Simulation summary

Co$_2$O$_7$P$_2$ in P2$_1$/c, monoclinic | r2SCAN+U | density 4.09 g/cm³ | energy above competing phases -15 meV/atom
Ge$_2$STe$_2$ in Cmc2$_1$, orthorhombic, (150) facet | r2SCAN+rVV10 | work function 5.13 eV
O$_6$PdSrTe in P312, trigonal, (11$\bar{2}$2) facet | r2SCAN | surface energy 1.20 J/m2
Ga$_2$Mn$_2$S$_5$ in P$\bar{3}$m1, trigonal | r2SCAN+rVV10 | density 3.83 g/cm³ | energy above competing phases 14 meV/atom | cohesive energy 4.08 eV/atom; vs measured: density = 3.73 g/cm³ (trigonal)
hexagonal antiperovskite Ba$_3$NSb in P6$_3$/mmc, hexagonal, (10$\bar{1}$0) facet | r2SCAN | surface energy 0.45 J/m2
rock-salt SrTe in Fm$\bar{3}$m, cubic | r2SCAN | density 4.74 g/cm³ | energy above competing phases -338 meV/atom | cohesive energy 4.07 eV/atom; vs measured: density = 4.83 g/cm³ (rock-salt), cohesive energy = 660 kJ/mol (heats of formation)
Ge4Se3S in Pmn21 | r2SCAN | calculated band gap 0.97 eV; vs measured: GeS0.25Se0.75 (alloy, Pnma): band gap = 1.27 eV (nanostructure, diffuse reflectance)
Al$_2$O$_6$Sr$_3$ in R32, rhombohedral | r2SCAN | bulk modulus 78 GPa
Ca$_5$Ni$_9$P$_7$ in P$\bar{6}$, hexagonal | r2SCAN+rVV10 | shear modulus 44 GPa | Young's modulus 113 GPa
BaO$_9$Ti$_4$ in Pmmn, orthorhombic | r2SCAN | density 4.50 g/cm³ | energy above competing phases 9 meV/atom | cohesive energy 6.68 eV/atom; vs measured: density = 4.55 g/cm³ (orthorhombic)
tetragonal BiBrO in P4/nmm, tetragonal | r2SCAN+rVV10 | exfoliation energy 19.7 meV/Å² | depth of a free layer's highest filled level below the vacuum's 7.556 eV | net moment of a free layer 0 μB per nm² | calculated excess of a free layer's least direct gap over its band gap 0.56 eV | calculated excess of a free layer's band gap over the crystal's 0.34 eV
Se$_4$SnSr$_2$ in Ama2, orthorhombic | r2SCAN+rVV10 | static permittivity that screens a point charge 11.5
Cu$_4$Pt$_3$Zn in Immm, orthorhombic | r2SCAN | shear modulus 59 GPa | Young's modulus 161 GPa
HfO$_{32}$Ti$_7$Zn$_{16}$ in C2, monoclinic | r2SCANh | calculated band gap 3.84 eV
Zr6NiGa2 in P-62m, (10-10) surface | r2SCAN | surface energy 1.88 J/m2
AlPtSc in Pnma, orthorhombic | r2SCANh | mean energy of a set of vacancies 2.05 eV